Simulation summary

r²SCAN with HSE06 band edges run on TiAl₂MgO₆ (R3, rhombohedral), Al-on-Ti antisite finished: full width at half maximum of the emission band at 300 K for electron capture at charge 0 = 0.77 eV
HSE run on NdPS (Pnma, orthorhombic), (001) face, outermost layer S, subsurface S and Nd, from the bulk band edges (remark: 4f levels left out) finished: ionisation energy = 5.7 eV
r²SCAN run on Heusler Pd2TiSn (Fm-3m), (100) surface, ending in half a plane of Pd over TiSn finished: work function φ = 4.4 eV
r²SCAN+rVV10 with HSE06 band edges run on ordered Hg₀.₂₅Cd₀.₇₅Te (I-42m, tetragonal), Te-on-Cd antisite, Wyckoff 2b, (x, y, z) = (0, 0, 0.5) finished: (2+/+) charge transition level above the VBM = 0.18 eV, (2+/+) charge transition level below the CBM = 0.97 eV, (+/0) charge transition level above the VBM = 0.41 eV, (+/0) charge transition level below the CBM = 0.74 eV, (0/2−) charge transition level above the VBM = 0.97 eV, (0/2−) charge transition level below the CBM = 0.17 eV
r²SCAN+rVV10 run on Sn₅Te₆ (R-3m, rhombohedral), neutral Sn vacancy, 3a site (0, 0, 0), Sn-rich conditions finished: defect formation energy (no ionic relaxation) = 1.08 eV
DD-RSH-CAM run on Ag₂SiO₃ (silver metasilicate) (P2₁2₁2₁, orthorhombic), Cr substitutional on Ag, on the 4a site, fractional coordinates 0.1, 0.13, 0.62 (remark: further charges may be stable) finished: (2+/+) charge transition level above the VBM = 1.50 eV, (2+/+) charge transition level below the CBM = 1.65 eV
r²SCAN+rVV10 with HSE06 band edges run on chalcopyrite SnMgAs₂, As vacancy finished: emission FWHM at 300 K for hole capture in charge state -1 = 0.26 eV
r²SCAN with HSE06 band edges run on ordered In₀.₇₅Ga₀.₂₅N (Cm, monoclinic), Sn substitutional on In, 2a site (0.49, 0, 0.49), in equilibrium with the host's decomposition products (remark: further charges may be stable; Its formation energy is below zero at every Fermi level, so either the crystal takes up this defect in bulk, or a competing phase that would limit it isn't listed) finished: midgap formation energy = -0.95 eV
r²SCAN+rVV10 with HSE06 band edges run on Cu(C4H4N2)(SCN) (P21), C vacancy, site 2a at 0.11 0.85 0.55, in equilibrium with the phases into which the crystal would decompose (remark: Its formation energy is below zero at every Fermi level, so either the crystal takes up this defect in bulk, or a competing phase that would limit it isn't listed) finished: defect formation energy at the valence band maximum (q = 0) = -0.84 eV, defect formation energy at the valence band maximum (q = -2) = 4.74 eV
r²SCAN run on GaN, Br migration by the interstitial mechanism, wurtzite, charge -1 (remark: this method missed its lab check) finished: three-dimensional diffusion barrier = 1.38 eV
r²SCAN run on Sn₂Pd₂Sc (Pmmn, orthorhombic), (001) face, outermost layer ScSn, subsurface Pd and Pd and, on the other side, outermost layer Pd, subsurface 2 Sn finished: average surface energy of the two slab faces = 1.07 J/m², average of the principal surface stresses (mean of both faces, tension positive) = 1.9 N/m
r²SCAN run on Ni₃CoSi₄ (P2₁/m, monoclinic), (001) face, outermost layer Si, subsurface Ni, Ni, Si, Si and Co finished: specific surface energy = 1.9 J/m²
r²SCAN run on DyTiGe (P4/nmm), dilute As solute (remark: it replaces Ge; with a chemical potential of -2.39 eV for the replaced atom) finished: E_sol relative to the pure solute element = -3.46 eV
r²SCAN run on GdNbO₄ (gadolinium niobate) (I4₁/a, tetragonal), (112) face, outermost layer O, subsurface 2 O finished: shift of the outer O atoms toward the vacuum, relative to the slab midplane = -0.11 Å
r²SCAN run on Y4GeS3 (I4/mmm), (101) surface, ending in half a plane of YS over YS and YGe finished: shift of the outer Y atoms toward the vacuum, relative to the slab midplane = -0.19 Å, shift of the outer S atoms toward the vacuum, relative to the slab midplane = 0.09 Å
r²SCAN+rVV10 run on GeAs₄Se₇ (P-3m1, trigonal), (10-14) face, outermost layer Se, subsurface Se and GeAs₄Se₃, from the bulk band edges finished: ionisation energy = 4.9 eV
HSE run on monoclinic hafnia, Au substitutional on Hf finished: emission FWHM at 300 K for hole capture in charge state -2 = 0.73 eV
r²SCAN with HSE06 band edges run on In₂S₃ (indium(III) sulfide) (I4₁/amd, tetragonal), S-on-In antisite, site multiplicity 16, Wyckoff letter h, frac. coords 0 0.02 0.67 (remark: further charges may be stable) finished: unpaired electron number in the q = +1 state = 0.00, unpaired electron number in the q = 0 state = 1
r²SCAN with HSE06 band edges run on Al₂CS (I-42d, tetragonal), C interstitial (remark: further charges may be stable) finished: emission FWHM at 300 K for hole capture in charge state +1 = 0.62 eV
r²SCAN run on NaCl-type indium monoselenide, (110) face, outermost layer InSe, subsurface InSe finished: work function φ = 4.2 eV; vs experimental value: InSe (R3m): work function = 4.5 eV ((001) face, XPS secondary-electron cutoff)
r²SCAN with HSE06 band edges run on ZnO (zinc(II) oxide) (P6₃mc, hexagonal), Cl substitutional on O, Wyck. 2b, frac. coords. 1/3 2/3 0.29 finished: (+/0) charge transition level above the VBM = 2.41 eV, (+/0) charge transition level below the CBM = 0.03 eV
r²SCAN+U run on SrV4O9 (P4/n) finished: E_above_hull = 17 meV atom⁻¹, calculated density = 3.89 g cm⁻³
r²SCAN+U run on Ni₃Sb₄O₆F₆ (I-43m, cubic), (110) face, outermost layer a half-occupied layer of Ni₂F₂, subsurface Sb, from the bulk band edges finished: ionisation energy = 6.3 eV
r²SCAN+rVV10 with HSE06 band edges run on Bi₂O₂Se (bismuth oxyselenide) (C2/c, monoclinic), F substitutional on O, in the growth regime where the defect forms most readily finished: defect formation energy at the valence band maximum (q = +1) = -1.00 eV, defect formation energy at the valence band maximum (q = 0) = 0.61 eV